{"formula": "Ca2MgSi2O7", "sg": "P-421m", "xc": "HSE06+D3", "ion-clamped dielectric constant": 2.67}
{"formula": "monazite samarium(III) phosphate", "xc": "r²SCAN0", "ion-clamped dielectric constant": 3.07}
{"formula": "monoclinic gallium monotelluride", "sg": "C2/m", "xc": "BLYP", "remark": "it relaxed far from the starting structure", "ion-clamped dielectric constant": 4.93, "expt.": "electronic permittivity 6.2"}
{"formula": "cubic BeTe (beryllium telluride)", "sg": "F-43m", "xc": "r²SCAN0", "ion-clamped dielectric constant": 6.49, "expt.": "electronic permittivity 6.9"}
{"formula": "rock-salt magnesium monoxide", "xc": "DFT-HSE06", "ion-clamped dielectric constant": 2.97, "expt.": "electronic permittivity 2.944 (single crystal, 300 K)"}
{"formula": "spinel disodium molybdate", "xc": "HSEsol", "ion-clamped dielectric constant": 2.75}
{"formula": "rhombohedral B4C", "sg": "R-3m", "xc": "DFT-PBEsol", "ion-clamped dielectric constant": 8.38}
{"formula": "orthorhombic germanium(II) sulfide", "sg": "Pnma", "xc": "revPBE+D3", "remark": "D3 may have made this false", "ion-clamped dielectric constant": 12.0, "expt.": "electronic permittivity 14.8 (along c)"}
{"formula": "rock-salt SrS", "sg": "Fm-3m", "xc": "RPBE", "ion-clamped dielectric constant": 4.46, "expt.": "electronic permittivity 4.4 (rock-salt)"}
{"formula": "YAG (yttrium aluminium garnet)", "sg": "Ia-3d", "xc": "BLYP", "ion-clamped dielectric constant": 3.54, "expt.": "electronic permittivity 3.5 (garnet)"}
{"formula": "monoclinic HgSb4S8", "sg": "C2/c", "xc": "DFT-PBE", "ion-clamped dielectric constant": 10.4, "expt.": "electronic permittivity 7 (livingstonite, 295 K)"}
{"formula": "CdIn2S4", "sg": "Fd-3m", "xc": "r²SCANh", "ion-clamped dielectric constant": 6.04, "expt.": "electronic permittivity 6.5"}
{"formula": "orthorhombic BaTm2ZnO5", "sg": "Pnma", "xc": "r²SCANh", "ion-clamped dielectric constant": 3.98}
{"formula": "cristobalite-type boron orthophosphate", "case": "r2SCAN-optimized structure", "xc": "DFT-PBEsol", "remark": "on the structure from r²SCAN", "ion-clamped dielectric constant": 2.64, "expt.": "electronic permittivity 2.7 (tetragonal I-4, single crystal, in the basal plane, 300 K, FTIR reflectivity)"}
{"formula": "scheelite-type calcium wolframate", "xc": "DFT-PBE", "ion-clamped dielectric constant": 3.73, "expt.": "electronic permittivity 3.65 (scheelite, in the basal plane)"}
{"formula": "perovskite rubidium trifluoromanganate", "xc": "revPBE+D3", "ion-clamped dielectric constant": 2.58, "expt.": "electronic permittivity 2.09 (single crystal, infrared reflectivity at room temperature)"}
{"formula": "scheelite-type lithium gadolinium tetrafluoride", "xc": "DFT-PBEsol", "ion-clamped dielectric constant": 2.47}
{"formula": "CsCl-type thallium monochloride", "xc": "DFT-r2SCAN", "ion-clamped dielectric constant": 4.93, "expt.": "electronic permittivity 5.1 (CsCl type, infrared reflectivity oscillator fit)"}
{"formula": "trinickel diborate kotoite", "xc": "HSEsol", "ion-clamped dielectric constant": 3.70}
{"formula": "ferroelectric LiNbO3", "sg": "R3c", "xc": "DFT-r2SCAN", "ion-clamped dielectric constant": 4.90, "expt.": "electronic permittivity 4.5 (single crystal, at 1060 nm, square of refractive index at 1.06 um)"}
{"formula": "zinc gallium oxide spinel", "xc": "DFT (LDA)", "ion-clamped dielectric constant": 4.15, "expt.": "electronic permittivity 3.78 (single crystal, infrared ellipsometry)"}
{"formula": "2H-molybdenum(IV) selenide", "xc": "RPBE", "remark": "it relaxed far from the starting structure", "ion-clamped dielectric constant": 9.42, "expt.": "electronic permittivity 17.1 (2H, in the basal plane, infrared reflectivity)"}
{"formula": "triclinic BaZnP2O7 (barium zinc diphosphate)", "sg": "P-1", "xc": "PBE+D3", "ion-clamped dielectric constant": 3.02}
{"formula": "rock-salt CaSe", "sg": "Fm-3m", "xc": "DFT (LDA)", "ion-clamped dielectric constant": 6.02, "expt.": "electronic permittivity 5.04 (rock-salt)"}
{"formula": "monoclinic SrGa2O4 (strontium gallate)", "sg": "P21/c", "xc": "r²SCAN+D3", "ion-clamped dielectric constant": 3.18}
{"formula": "tetragonal Sr2CuO2Cl2 (SCOC)", "sg": "I4/mmm", "case": "structure relaxed with r2SCAN+rVV10", "xc": "DFT-HSE06", "remark": "on the structure from r²SCAN+rVV10", "ion-clamped dielectric constant": 3.78, "expt.": "electronic permittivity 3.8 (quoted experimental value)"}
{"formula": "tetragonal zirconium(IV) oxide", "xc": "r²SCAN+D3", "ion-clamped dielectric constant": 5.09, "expt.": "electronic permittivity 4.9 (tetragonal, orientation average)"}
{"formula": "monoclinic Ba2ZnSi2O7", "sg": "C2/c", "xc": "revPBE", "ion-clamped dielectric constant": 3.10}
{"formula": "orthorhombic Sr(N3)2 (strontium diazide)", "sg": "Fddd", "xc": "BLYP", "ion-clamped dielectric constant": 2.80}
{"formula": "BiTaO4", "sg": "Pnna", "xc": "revPBE", "ion-clamped dielectric constant": 5.61}
{"formula": "chalcopyrite-type zinc silicon diphosphide", "xc": "DFT-PBE", "ion-clamped dielectric constant": 10.6, "expt.": "electronic permittivity 9.68 (along c, 300 K, infrared reflectivity)"}
{"formula": "In2Te3", "sg": "Imm2", "xc": "HSE06+D3", "ion-clamped dielectric constant": 9.22}